{"formula": "monoclinic CoPt2MnB2", "sg": "Cm, No. 8", "xc": "PET-OMat-S (machine-learned potential)", "energy of formation [eV/atom]": -0.14}
{"formula": "Heusler Co2FeGe", "sg": "Fm-3m", "xc": "DFT (LDA)", "remark": "doubtful", "density of states within about 0.2 eV of the Fermi level [states/eV per atom]": 1.150, "spin polarisation near the Fermi level [%]": -62.18}
{"formula": "orthorhombic CuScOTe", "sg": "Pmm2, No. 25", "xc": "SevenNet-l3i5 (machine-learned potential)", "shear modulus (Hill average) [GPa]": 21.61, "Young's modulus (Hill average) [GPa]": 56.72, "Poisson's ratio (Hill average)": 0.312, "longitudinal speed of sound in a polycrystal [km/s]": 3.809, "transverse speed of sound in a polycrystal [km/s]": 1.991, "elastic Debye temperature [K]": 247.7}
{"formula": "trigonal Ca2HgCdS4", "sg": "P3m1, No. 156", "xc": "MACE-MPA-0 (machine-learned potential)", "elastic constant C44 [GPa]": 3.81, "Poisson's ratio (Hill average)": 0.414, "longitudinal speed of sound in a polycrystal [km/s]": 3.673, "transverse speed of sound in a polycrystal [km/s]": 1.406, "elastic Debye temperature [K]": 154.1}
{"formula": "LiIn", "sg": "Pm-3m", "case": "on the lattice of RhIn", "xc": "DFT-PBE", "density of states within about 0.2 eV of the Fermi level [states/eV per atom]": 0.258, "mean Fermi velocity [10⁵ m/s]": 12.80, "shear modulus (Hill average) [GPa]": 31.86, "Young's modulus (Hill average) [GPa]": 81.43, "elastic constant C11 [GPa]": 80.38, "elastic constant C12 [GPa]": 51.51}
{"formula": "wurtzite-stannite copper cadmium germanium sulfide", "sg": "Pmn21, No. 31", "xc": "DFT-r2SCAN", "volume [Å³/atom]": 19.8, "measured": "volume 19.85 Å³/atom (diffraction)"}
{"formula": "cubic Ti2LiTe4", "sg": "Fd-3m, No. 227", "xc": "DFT-PBE", "largest spin moment on one atom [μB]": 0.458}
{"formula": "orthorhombic GaAl3Sb2As2", "sg": "Cmm2, No. 35", "case": "+1.2% (001) biaxial strain", "xc": "DFT-PBE", "remark": "doubtful", "mean electron mass [m_e]": 0.13}
{"formula": "orthorhombic NiPtV", "sg": "Pmmm, No. 47", "case": "+3% (001) biaxial strain", "xc": "DFT-PBEsol", "lattice constant a [Å]": 2.736, "lattice constant b [Å]": 3.699, "lattice constant c [Å]": 7.812, "density [g/cm³]": 12.80, "mean distance to the nearest neighbour [Å]": 2.527, "shortest distance from Ni to its first shell of neighbours [Å]": 2.436}
{"formula": "h-boron nitride", "case": "applied [11-20]–[1-100] shear of +1.12%", "xc": "rev-vdW-DF2", "mean distance to the nearest neighbour [Å]": 1.445, "shortest distance from N to its first shell of neighbours [Å]": 1.445, "longest distance from N to its first shell of neighbours [Å]": 1.453}
{"formula": "monoclinic InAl2Sc3N6", "sg": "C2/m, No. 12", "xc": "MACE-MPA-0 (machine-learned potential)", "remark": "without LO-TO splitting", "top optical phonon [cm-1]": 580}
{"formula": "trigonal AgAsSe2", "sg": "P3m1, No. 156", "xc": "DFT-PBE", "calculated band gap [eV]": 0.47, "measured": "AgAsSe2 (rocksalt (B1), Fm-3m): band gap 0.9 eV"}
{"formula": "ScTaB2", "sg": "Pmn21", "case": "+0.75% uniaxial strain along [010]", "xc": "DFT-PBEsol", "density of states within about 0.2 eV of the Fermi level [states/eV per atom]": 0.514, "energy relative to the unstrained cell [meV/atom]": 0.687, "uniaxial stress, positive in tension [GPa]": 2.558}
{"formula": "TaVO5", "sg": "Cmcm", "case": "at 6 GPa", "xc": "PBE0", "calculated band gap [eV]": 3.26}
{"formula": "monoclinic VMn2BiO7", "sg": "Cm, No. 8", "case": "+1% (001) biaxial strain", "xc": "LAK", "mean electron mass [m_e]": 0.97}
{"formula": "ordered GeS0.5Se0.5", "case": "ultrathin sheet, strained +1.2% along both in-plane axes", "xc": "DFT-PBE", "electron affinity [eV]": 3.38}